According to r²SCAN, TaNbCN in P31m, #157 has a cell volume per atom of 12 Å^3/atom. According to r2SCAN+D3(BJ), Pt2TiZrSi2 in P-4m2, #115 ((100) biaxial strain, ε = -1.6%) has a cell volume per atom of 17 Å^3/atom. According to DFT-LDA, InAl4P5 in I-4 has a cell volume per atom of 21 Å^3/atom. According to rVV10, W2TiO8 in P-3m1, #164 has a cell volume per atom of 15 Å^3/atom. According to r²SCAN, CaAu2SiTe4 in I-42m, #121 has a cell volume per atom of 32 Å^3/atom. According to rev-vdW-DF2, niobium monoarsenide in I41md, #109 has a cell volume per atom of 18 Å^3/atom. As measured, it has a volume of 17.39 Å³/atom (diffraction). At the EAM (force field) level, Pt7Co in I4/mmm, #139 shows a cell volume per atom of 15 Å^3/atom. At the HSE level, V2TaC in P63/mmc, #194 shows a cell volume per atom of 13 Å^3/atom.